First-principles data

Crystal  Symmetry  System  Method  Result  expt.
TaCu  No. 166  -  DFT-PBEsol  density of electronic states g(E) within roughly 0.2 eV on either side of the Fermi level 0.757 states/eV per atom; Fermi velocity averaged over the Fermi surface 5.225 10⁵ m/s  -
TaNbSe3  No. 11  at 6 GPa  WC  density of electronic states g(E) within roughly 0.2 eV on either side of the Fermi level 0.395 states/eV per atom  -
C1b MnPtSn  -  at 6 GPa  DFT-PBEsol  density of electronic states g(E) within roughly 0.2 eV on either side of the Fermi level 0.573 states/eV per atom; Fermi velocity averaged over the Fermi surface 5.087 10⁵ m/s; spin polarization ratio near the Fermi energy -11.79 %; largest atomic spin magnetic moment 3.432 Bohr magnetons  MnPtSn (cubic half-Heusler, F-43m) at ambient pressure: ordered moment 3.52 μB (for Mn, 2 K, powder neutron diffraction)
TiGe  No. 194  -  DFT-PBEsol  density of electronic states g(E) within roughly 0.2 eV on either side of the Fermi level 0.277 states/eV per atom; Fermi velocity averaged over the Fermi surface 3.131 10⁵ m/s  -